GGA-PBEsol predicts that CaMgAsBr (space group Pmm2) has a calculated bandgap of 1.0 eV.
HSE06 hybrid DFT predicts that a free-standing 2D crystal of MoSTe has a calculated bandgap of 1.7 eV.
HSEsol predicts that a free-standing 2D crystal of PbI₂ has a CBM depth below vacuum of 3.8 eV.
rVV10 gives Au₂InLiB₄C₄ (space group P-3m1) ((2+2) SL) an average volume per atom of 12 A^3/atom.
PBE+D3(BJ) predicts that a free-standing 2D crystal of NbS₂ (bilayer, parallel stacking, S over S) has a vacuum work function of 6.1 eV.
SevenNet-l3i5 (machine-learned potential) predicts that ordered ScTa₀.₅Nb₀.₅RuFe (space group P4mm) ((1+1) SL) has an average volume per atom of 16 A^3/atom.
PW91 predicts that AlB2P2As (space group I-4m2) (remark: doubtful) has an effective mass of electrons of 0.40 m0.
GGA-PBE predicts that FeMnB2 (space group Pmc21) has a net magnetization of 0.8 μ_B/atom. As measured, FeMnB2 (alloy, Pnma) has a saturation moment per atom of 0.6816 μB (magnetometry).